{"formula": "FeCuGa2", "sg": "P4/mmm, no. 123", "case": "+2.4% uniaxial strain parallel to [001]", "xc": "BEEF-vdW", "average volume per atom [Å^3/atom]": 13}
{"formula": "In2Ga2BAs5", "sg": "I-4m2", "xc": "PET-OMAD-S+D3(BJ) (machine-learned potential)", "average volume per atom [Å^3/atom]": 22}
{"formula": "Cd2TaN3", "sg": "C2/m, no. 12", "case": "+1.6% uniaxial strain parallel to [100]", "xc": "r²SCAN", "average volume per atom [Å^3/atom]": 13}
{"formula": "Al2Ga2BP5", "sg": "R3m, no. 160", "case": "R3m atomic arrangement with 14% mixed pairs", "xc": "r²SCAN", "average volume per atom [Å^3/atom]": 19}
{"formula": "FeNi6Ge", "sg": "P4/mmm, no. 123", "case": "+1.6% uniaxial strain parallel to [001]", "xc": "GGA-PBEsol", "average volume per atom [Å^3/atom]": 11}
{"formula": "ZrTa5Si4", "sg": "P4/m, no. 83", "xc": "PET-OMat-S (machine-learned potential)", "average volume per atom [Å^3/atom]": 16}
{"formula": "Pb3O4", "sg": "Pbam, no. 55", "case": "(001) in-plane biaxial strain of -1%", "experiment": "unstrained Pb3O4 (P42/mbc): volume 18.20 Å³/atom (293 K, diffraction)", "xc": "r²SCAN", "average volume per atom [Å^3/atom]": 17}
{"formula": "NiPbCl6", "sg": "R-3, no. 148", "xc": "HSE", "average volume per atom [Å^3/atom]": 25}